DFT results

crystal	symmetry	system	functional	remark	result	measured
trigonal AlGa2N3	P3m1	(0001) in-plane biaxial strain of -2%	r2SCAN	-	calculated min. direct gap 2.941 eV	AlGa2N3 (alloy, P63mc): band gap = 4.09 eV (film, photoluminescence peak)
BaK2GeSSe3	P1	-	HSE06	-	calculated min. direct gap 3.065 eV; harmonic mean of the directional hole effective masses 1.366 m_e	-
Rb2Si2Se5	C2/c	-3.6% biaxial strain in the (001) plane	r2SCAN	-	calculated min. direct gap 2.976 eV	-
orthorhombic ordered Rb0.5K0.5CO	Cmcm	-3% uniaxial deformation along [010]	HSE06	-	calculated min. direct gap 3.517 eV; strain energy 4.855 meV/atom; σ (uniaxial, tension positive) -2.841 GPa	-
monoclinic MgGeIn2Ga2O8	Cm	-	HSE06	-	calculated min. direct gap 3.315 eV	-
tetragonal ZnAuAgSiTe4	I-4	-	HSE06	-	calculated min. direct gap 0.652 eV	-
rhombohedral Ag2NaPCl6	R3	-	BLYP+D3	-	calculated min. direct gap 2.304 eV	-
orthorhombic LiO2Cl	Cmcm	-	HSE06+D3(BJ)	-	calculated min. direct gap 5.272 eV	-
tetragonal K3SeO4F	I4/mcm	-	LDA	-	calculated min. direct gap 4.175 eV	-
trigonal W3S2Se4	P3m1	-	LDA	-	calculated min. direct gap 0.821 eV	-
orthorhombic AuSi6F5	Cmcm	-	rSCAN	doubtful: the gap is so narrow that the bands may be crossed or inverted	calculated min. direct gap 0.312 eV	-
orthorhombic Bi2Ba2O5	Ima2	(001) in-plane biaxial strain of -1.5%	PBEsol	-	calculated min. direct gap 1.109 eV	-
rhombohedral HfInAlMgO6	R3	-	DD-r2SCANH	-	calculated min. direct gap 6.559 eV	-
orthorhombic BiBa4I5	Immm	+1.12% [010]/[001] shear strain	HSE06	-	calculated min. direct gap 1.879 eV	-
Cd5BeS3Se3	P3m1	-	PBEsol	-	calculated min. direct gap 0.732 eV	-
Ta2N2SO	P-1	-	HSE06	-	calculated min. direct gap 1.472 eV	-
orthorhombic CI2Se4	Pna21	at 6 GPa	rVV10	-	calculated min. direct gap 0.924 eV	-
hexagonal ordered NaSe0.5S0.5	P63mc	(10-10) in-plane biaxial strain of -0.8%	DSH	-	calculated min. direct gap 2.541 eV	-
perfluoronaphthalene (C10F8)	-	-	HSE06+D3(BJ)	-	calculated min. direct gap 4.073 eV	-
Zn2Al2SiGeO8F2	C2	-	HSE06	-	calculated min. direct gap 5.186 eV	-
rhombohedral TaLi7O6	R3	-	HSE06	-	calculated min. direct gap 6.368 eV; harmonic mean of the directional hole effective masses 1.145 m_e	-
orthorhombic ReVMo2Te8	Imm2	(010) in-plane biaxial strain of -2%	HSE06	-	calculated min. direct gap 1.238 eV	-
tetragonal NbCs3O4	I-42m	lattice fixed to that of Rb3NbO4	PBEsol	-	calculated min. direct gap 3.678 eV	-
trigonal PtSn2Se6	P-3m1	-	HSE06	-	calculated min. direct gap 1.652 eV	-
ZrSe3	-	ultrathin sheet	SCAN	-	calculated min. direct gap 1.080 eV	-
Ba2SH2	I4/mmm	on the lattice of Ra2SH2	SCAN0	-	calculated min. direct gap 4.181 eV; median photon energy hν for optical transitions 7.781 eV	-
rhombohedral Li3SbS3	R-3	-	HSE06	-	calculated min. direct gap 3.047 eV	-
Pb4CdS3Se2	I4/mmm	-1.2% uniaxial strain along [001]	HSE06	-	calculated min. direct gap 0.984 eV; strain energy 1.328 meV/atom; σ (uniaxial, tension positive) -1.223 GPa	-
hexagonal TlF	P63/mmc	-	LDA	-	calculated min. direct gap 2.890 eV	-
monoclinic Ge2ZnO2Cl2	C2/m	-	HLE17	-	calculated min. direct gap 3.471 eV	-
trigonal ordered Ga0.875Al0.125Te0.25Se0.75	P3m1	at 6 GPa	r2SCAN+D3(BJ)	-	calculated min. direct gap 1.388 eV	-
TlVF8	Amm2	-	GW (G₀W₀@r2SCAN)	-	calculated min. direct gap 5.007 eV; median photon energy hν for optical transitions 9.274 eV	-